Computed values

RuRhAgAl(110) surface (F4̄3m, #216), 4.4 Å film; DFT (PBE); D(E) averaged from about 0.2 eV below to about 0.2 eV above EF: 1.808 states/eV per atom
face-centered cubic La(001) surface, 12.8 Å film; r2SCAN meta-GGA (remark: doubtful); D(E) averaged from about 0.2 eV below to about 0.2 eV above EF: 1.464 states/eV per atom
1T-TaS₂ (P3̄m1, #164), 2D sheet, 3 layers; DFT (PBE); D(E) averaged from about 0.2 eV below to about 0.2 eV above EF: 0.482 states/eV per atom
PtNiAl3 (P3m1), (11-20) surface, 4.1 Å film; DFT (PBEsol) (remark: doubtful); D(E) averaged from about 0.2 eV below to about 0.2 eV above EF: 0.523 states/eV per atom
rock-salt TiN(110) surface, 10.4 Å film; DFT (PBEsol); D(E) averaged from about 0.2 eV below to about 0.2 eV above EF: 0.450 states/eV per atom
Li₂CaSi (P4/mmm, #123); DFT (PBE) (remark: doubtful); D(E) averaged from about 0.2 eV below to about 0.2 eV above EF: 0.693 states/eV per atom
ScNbInC (P63mc), (10-10) surface, 14.1 Å film; r2SCAN meta-GGA; D(E) averaged from about 0.2 eV below to about 0.2 eV above EF: 0.527 states/eV per atom
FeCo4 (C2/m); DFT (PBEsol); D(E) averaged from about 0.2 eV below to about 0.2 eV above EF: 1.005 states/eV per atom; spin polarisation near the Fermi level: -64.54 %; maximum local spin moment: 2.464 μB
Ag₃Zn, slab model of the (111) surface, about 9 Å thick, with Pt for the outermost Ag; DFT (PBE) (remark: doubtful); D(E) averaged from about 0.2 eV below to about 0.2 eV above EF: 0.346 states/eV per atom
PdBr₂ (R3̄m, #166); rev-vdW-DF2; D(E) averaged from about 0.2 eV below to about 0.2 eV above EF: 1.634 states/eV per atom; ⟨vF⟩: 2.333 10⁵ m/s
ThCr2Si2-type BaFe₂As₂; DFT (PBE) (remark: doubtful); D(E) averaged from about 0.2 eV below to about 0.2 eV above EF: 0.651 states/eV per atom
NaCuAs (P63/mmc), (11-20) surface, 6.1 Å film; DFT (PBE); D(E) averaged from about 0.2 eV below to about 0.2 eV above EF: 1.207 states/eV per atom
CoCu (P6̄m2, #187); optB86b-vdW; D(E) averaged from about 0.2 eV below to about 0.2 eV above EF: 1.050 states/eV per atom; ⟨vF⟩: 3.024 10⁵ m/s; spin polarisation near the Fermi level: -66.94 %; maximum local spin moment: 1.519 μB
L21 VMn₂Al; DFT (PBE) (remark: doubtful); D(E) averaged from about 0.2 eV below to about 0.2 eV above EF: 0.698 states/eV per atom; ⟨vF⟩: 2.210 10⁵ m/s; spin polarisation near the Fermi level: -96.08 %; maximum local spin moment: 1.445 μB [measured: ordered moment 1.5 μB (for Mn, give or take 0.3, by neutron diffraction)]
FePd (R-3m), (11-20) surface, 9.3 Å film; DFT-LDA; D(E) averaged from about 0.2 eV below to about 0.2 eV above EF: 0.881 states/eV per atom; spin polarisation near the Fermi level: -65.96 %; maximum local spin moment: 3.113 μB
AgCoNiAl3 (P3m1), (11-20) surface, 4.2 Å film; r2SCAN meta-GGA; D(E) averaged from about 0.2 eV below to about 0.2 eV above EF: 0.794 states/eV per atom
AgCl, (110) film, about 10 Å thick, with Au for the outermost Ag; DFT (PBEsol) (remark: doubtful); D(E) averaged from about 0.2 eV below to about 0.2 eV above EF: 0.159 states/eV per atom
TiPtSi₂(100) surface (Pmn2₁, #31), 8.1 Å film; RPBE+SOC; D(E) averaged from about 0.2 eV below to about 0.2 eV above EF: 0.492 states/eV per atom
PtNi₂(100) surface (Immm, #71), 4.0 Å film; DFT (PBEsol); D(E) averaged from about 0.2 eV below to about 0.2 eV above EF: 1.854 states/eV per atom; spin polarisation near the Fermi level: -76.19 %; maximum local spin moment: 0.876 μB
PtCu₅(101̄0) surface (P3̄m1, #164), 4.5 Å film; DFT (PBEsol); D(E) averaged from about 0.2 eV below to about 0.2 eV above EF: 0.435 states/eV per atom
Mg₃Au, slab model of the (0001) surface, about 8 Å thick, with Al for the outermost Mg; DFT-LDA; D(E) averaged from about 0.2 eV below to about 0.2 eV above EF: 0.306 states/eV per atom
RhCo₂(010) surface (Immm, #71), 5.4 Å film; DFT (PBEsol); D(E) averaged from about 0.2 eV below to about 0.2 eV above EF: 1.837 states/eV per atom; spin polarisation near the Fermi level: -64.20 %; maximum local spin moment: 1.930 μB
Ta(110) surface (Im3̄m, #229), 13.9 Å film; r2SCAN meta-GGA; D(E) averaged from about 0.2 eV below to about 0.2 eV above EF: 1.223 states/eV per atom
SnCSi6 (R3m), (11-20) surface, 11.3 Å film; DFT (PBEsol); D(E) averaged from about 0.2 eV below to about 0.2 eV above EF: 0.280 states/eV per atom
WCoCuAl (P4mm, #99); r2SCAN+rVV10; D(E) averaged from about 0.2 eV below to about 0.2 eV above EF: 0.487 states/eV per atom; ⟨vF⟩: 4.095 10⁵ m/s
zinc-blende FeN(110) surface (F4̄3m, #216), 16.2 Å film; DFT (PBEsol) (remark: doubtful); D(E) averaged from about 0.2 eV below to about 0.2 eV above EF: 0.606 states/eV per atom
MnP-type PdGe (Pnma); DFT (PBE); D(E) averaged from about 0.2 eV below to about 0.2 eV above EF: 0.287 states/eV per atom
epsilon-Au₃In(100) surface, 7.1 Å film; LDA (VWN); D(E) averaged from about 0.2 eV below to about 0.2 eV above EF: 0.434 states/eV per atom
WMoSi₄ (Cmmm, #65); rSCAN; D(E) averaged from about 0.2 eV below to about 0.2 eV above EF: 0.070 states/eV per atom
PtPdCo₂(110) surface (Pmmm, #47), 8.7 Å film; DFT (PBE); D(E) averaged from about 0.2 eV below to about 0.2 eV above EF: 1.258 states/eV per atom; spin polarisation near the Fermi level: -71.97 %; maximum local spin moment: 2.009 μB
AuCuIn₈(010) surface (C222, #21), 12.2 Å film; AM05 (remark: doubtful); D(E) averaged from about 0.2 eV below to about 0.2 eV above EF: 0.511 states/eV per atom
C49-TiSi₂(001) surface, 8.8 Å film; DFT-LDA; D(E) averaged from about 0.2 eV below to about 0.2 eV above EF: 0.344 states/eV per atom